First-principles data

When a free-standing 2D crystal of Mn₂Ga₂Se₅ (bilayer, 0° twist, Se atop Se) is calculated with r2SCAN, the work function is 4.05 eV.

We ran TM on Pt4CuAuIn2 (P4/mmm) (1 + 1 superlattice) and found that its average DOS within approximately ±0.4 eV of the Fermi level is 0.280 states/eV per atom.

When tetragonal Hf₂CrZn (#123) is calculated with TM, the average DOS within approximately ±0.4 eV of the Fermi level is 1.097 states/eV per atom.

When tetragonal Ta₄W₂TiAl (#123) (superlattice with a 1 + 1 repeat) is calculated with EAM (force field) (remark: doubtful: it relaxed to a cell whose proportions differ from the given one's by over 8%), the volume is 17.4 A^3/atom.

When orthorhombic InGa₂AsPSb (#25) (superlattice with a 1 + 1 repeat) is calculated with r2SCAN, the crystal density is 5.226 g/cm³, the average nearest-neighbor distance is 2.481 Å, the unit-cell parameter a is 4.142 Å, the unit cell dimension b is 12.57 Å, the length of lattice vector c is 5.884 Å and the average distance between As and its 4 nearest neighbours is 2.516 Å.

We ran PBEsol on orthorhombic NbWC₂ (#25) (superlattice with a 1 + 1 repeat) and found that its average DOS within approximately ±0.4 eV of the Fermi level is 0.571 states/eV per atom.

When InCu5 (P-3m1) is calculated with MS-PBEl (remark: doubtful: it includes the strain energy of another functional's geometry), the ΔEf is 0.21 eV atom⁻¹.

When tetragonal CeSeCl (#129) is calculated with PBEsol, the unit-cell parameter a is 4.253 Å, the length of lattice vector c is 7.684 Å, the crystal density is 6.082 g/cm³, the average nearest-neighbor distance is 2.927 Å and the average distance between Cl and its 8 nearest neighbours is 2.966 Å.

We ran PBEsol on K2Al2SeS3 (Cm) and found that its isotropic aggregate VS is 3.353 km/s and its Debye temperature from elastic wave velocities is 401.8 K.

We ran HSE06 on trigonal Na₂SrSeS (#156) (superlattice with a 3 + 3 repeat) and found that its hole effective mass (harmonic mean over directions) is 0.806 m_0.

We ran HSE06 on tetragonal ordered SrAl₀.₅In₀.₅Bi₂ (#123) (superlattice with a 1 + 1 repeat) and found that its volume is 30.4 A^3/atom.

We ran HSE06+D3(BJ) on trigonal ordered Hf₀.₅Ti₀.₅Br₃ (#162) (remark: doubtful) and found that its magnetization M is 0.00 Bohr magnetons per atom.

We ran HSE06 on Ni2AlSi2 (P-3m1) and found that its average DOS within approximately ±0.4 eV of the Fermi level is 0.191 states/eV per atom.

When tetragonal SrAgIn₂Sn (#107) is calculated with PET-OMat-S (machine-learned potential), the isotropic shear modulus μ (Hill approximation) is 17.96 GPa, the polycrystalline Young's modulus (Hill) is 46.90 GPa, the C11 is 57.84 GPa, the C12 is 30.18 GPa, the C13 is 29.23 GPa and the C33 is 70.34 GPa.

When Lu2TaNbO8 (C2) (1 + 1 superlattice) is calculated with SevenNet-l3i5+D3(BJ) (machine-learned potential), the isotropic shear modulus μ (Hill approximation) is 69.42 GPa, the polycrystalline Young's modulus (Hill) is 182.1 GPa, the Γ-point frequency of the computational cell's topmost phonon branch is 799.2 1/cm, the ν_VRH is 0.311, the polycrystalline longitudinal sound velocity is 5.364 km/s and the isotropic aggregate VS is 2.808 km/s.

When monoclinic SrY₂Se₂S₂ (#10) (superlattice with a 3 + 3 repeat) is calculated with r2SCAN, the volume is 28.9 A^3/atom.

When orthorhombic YPtSiGe (#38) (superlattice with a 1 + 1 repeat) is calculated with r2SCAN, the crystal density is 8.490 g/cm³, the average nearest-neighbor distance is 2.594 Å, the unit-cell parameter a is 4.244 Å, the unit cell dimension b is 4.140 Å, the length of lattice vector c is 17.13 Å and the average distance between Si and its 3 nearest neighbours is 2.433 Å.

We ran MS0 on Fe2PtPdSi2 (P4mm) and found that its magnetization M is 0.63 Bohr magnetons per atom.

When PtAuAl (Cmmm) (1 + 1 superlattice) is calculated with optPBE-vdW, the ΔEf is -0.57 eV atom⁻¹.

We ran optB86b-vdW on Cr3Ge (P63/mmc) and found that its volume is 12.1 A^3/atom.

When tetragonal Fe₂Pt₂NiAuCu₂ (#115) (superlattice with a 2 + 2 repeat) is calculated with r2SCAN, the magnetization M is 0.99 Bohr magnetons per atom.

We ran r2SCAN on monoclinic HfZrAl₃ (#5) (superlattice with a 4 + 4 repeat) and found that its average distance between Zr and its 13 nearest neighbours is 3.086 Å and its average distance between Hf and its 13 nearest neighbours is 3.077 Å.

We ran r2SCAN on orthorhombic ordered GaAs₀.₅P₀.₅ (#26) (superlattice with a 1 + 1 repeat) (remark: doubtful) and found that its me* is 0.17 m_0.

When orthorhombic ZrScCu₄Ag₆ (#31) (superlattice with a 2 + 2 repeat) is calculated with r2SCAN, the volume is 16.2 A^3/atom.

We ran revTPSS on tetragonal ScCo₂Ga₂ (#139) and found that its average DOS within approximately ±0.4 eV of the Fermi level is 0.756 states/eV per atom.

When cubic K₂FeRuO₆ (#225) (superlattice with a 1 + 1 repeat) is calculated with BLYP, the magnetization M is 0.33 Bohr magnetons per atom.

We ran OFR2 on hexagonal GdH₃ (gadolinium trihydride) (#194) and found that its volume is 9.7 A^3/atom. Experimentally, GdH3 (P-3c1) has a volume of 10.13 Å³/atom (diffraction).

When rhombohedral NbS₂H (#160) is calculated with DD-r2SCANH, the computed energy gap is 2.43 eV.

We ran r2SCAN on SnPbTe2 (P-6m2) (2 + 2 superlattice) and found that its volume is 34.2 A^3/atom.

We ran rev-vdW-DF2 on orthorhombic ZrI₂Cl (#40) and found that its ΔEf is -1.49 eV atom⁻¹.

We ran PBEsol on TaNbB3 (Amm2) (1 + 1 superlattice) and found that its average DOS within approximately ±0.4 eV of the Fermi level is 0.268 states/eV per atom.

We ran LDA on beta-CuCNS (#160) and found that its computed energy gap is 1.97 eV. Experiment gives CuCNS (R3m) an optical gap of 3.6 eV (β, p-type, absorption edge at 345 nm, diffuse reflectance).